Compound & Symmetry & System & expt. & Method & Remark & Computed smallest direct gap [eV] \\
\hline
SnSiO4 & I41/amd & (110) surface, 7.0 Å film & - & DFT-PBEsol & - & 1.640 \\
(0001) rhombohedral Y$_2$O$_3$ surface & R$\bar{3}$c & film 10.1 angstroms in thickness & bulk Y2O3 (cubic, Ia-3): band gap 5.6 eV & DFT-HSE06 & - & 3.523 \\
K$_2$Au$_2$GeSe$_4$ & - & (010) film, ~10 Å thick, indexed on the ordered crystal's axes & - & HSE06@PBE & - & 2.308 \\
(010) monoclinic MgSnO$_2$ surface & P2$_1$/m & film 5.3 angstroms in thickness & - & HSE06@PBE & - & 2.392 \\
CaPbTe2 & R-3m & (11-20) surface, 4.5 Å film & - & RPBE & - & 2.370 \\
(010) orthorhombic HfSiO$_4$ surface & Cmmm & film 13.0 angstroms in thickness & - & HSE06@PBE & - & 3.479 \\
orthorhombic GeS & Pnma & sheet, 4 layers thick & bulk GeS (Pnma): smallest direct gap 1.6 eV (single crystal, room-temperature absorption) & LDA (VWN) & - & 1.247 \\
HfTiO4 & I-4m2 & (100) surface, 7.8 Å film & - & DFT-HSE06 & - & 4.954 \\
(110) cubic BaCl$_2$ surface & Fm$\bar{3}$m & film 15.5 angstroms in thickness & - & HSEsol & - & 5.959 \\
monoclinic Sn$_3$PtSe$_8$ & C2/m & - & - & PBE0@PBE & - & 2.042 \\
(11$\bar{2}$0) rhombohedral GeSiC$_2$ surface & R3m & slab thickness 4.7 Å, H-passivated & - & HSE06@PBE & - & 3.887 \\
(110) InP surface & - & film 18.7 angstroms in thickness & bulk InP (F-43m): band gap 1.3 eV (300 K) & PBE0@PBE & - & 2.232 \\
orthorhombic Si$_3$GeSn$_2$ & Imm2 & - & - & HSE06@PBE & - & 0.750 \\
hexagonal In$_2$SeS & P6$_3$mc & sheet, 3 layers thick & - & HSE06@PBE & - & 1.593 \\
monoclinic Sn$_2$S$_3$Se & Cm & - & - & optB86b-vdW & - & 1.231 \\
(10$\bar{1}$0) rhombohedral ScAlN$_2$ surface & R$\bar{3}$m & film 5.3 angstroms in thickness & - & DFT-HSE06 & - & 1.317 \\
rhombohedral GeSb$_2$Se$_2$Te$_2$ & R3m & - & - & rev-vdW-DF2 & doubtful: the gap is so narrow that the bands may be crossed or inverted & 0.106 \\
(110) tetragonal Sc$_3$Al$_2$N$_5$ surface & I4/mmm & film 8.7 angstroms in thickness & - & DFT-PBEsol & - & 0.815 \\
Sn3GeSe8 & P2/m & - & - & HSE06@PBE & - & 0.860 \\
SiO2 & Pna21 & - & SiO2 (P42/mnm): optical gap 8.75 eV (single crystal, 290 K, optical absorption threshold) & PW91 & - & 5.792 \\
BaSrTiO4 & I4mm & (100) surface, 9.8 Å film & - & DFT-r2SCAN & - & 2.398 \\
(010) Sr2PbO4-type Cd$_2$SnO$_4$ surface & - & film 10.0 angstroms in thickness & - & HSE06@PBE & - & 2.021 \\
PdTe2 & Pa-3 & (001) surface, 6.7 Å film & - & DFT-PBE & - & 0.444 \\
tetradymite-type Bi$_2$Se$_2$Te & - & sheet, thickness 1 layer & bulk Bi2Se2Te (alloy, R-3m): band gap 0.25 eV (ARPES at 10-80 K) & DFT (LDA) & - & 1.191 \\
Mg2CdZnO4 & R3m & - & - & DFT-HSE06 & - & 2.864 \\
(11$\bar{2}$0) trigonal MgZnO$_2$ surface & P3m1 & film 4.9 angstroms in thickness & MgZnO2 (alloy, P63mc): band gap 4.5 eV (film) & PBE+D3 & - & 2.296 \\
ZrO2 & Pnma & (001) surface, 14.5 Å film & bulk ZrO2 (monoclinic, P21/c): smallest direct gap 5.3 eV (electron energy loss spectroscopy) & DFT-PBEsol & - & 3.902 \\
(0001) α-quartz-type BeF$_2$ surface & - & film 10.4 angstroms in thickness & - & DFT-PBEsol & - & 6.976 \\
(110) AlSb surface & - & film 8.7 angstroms in thickness & bulk AlSb (zincblende, F-43m): smallest direct gap 2.3 eV (295 K, critical point E0, electroreflectance) & vdW-DF-C09 & - & 1.337 \\
(11$\bar{2}$0) rhombohedral In$_2$GaAl$_2$P$_5$ surface & R3m & film 8.0 angstroms in thickness & - & r2SCAN0+D4 & - & 3.240 \\
MgCdZnO3 & P3m1 & (11-20) surface, 7.8 Å film & - & DFT-PBE & - & 1.104 \\
rhombohedral SiSn & R$\bar{3}$m & - & - & HSE06@PBE & - & 1.012 \\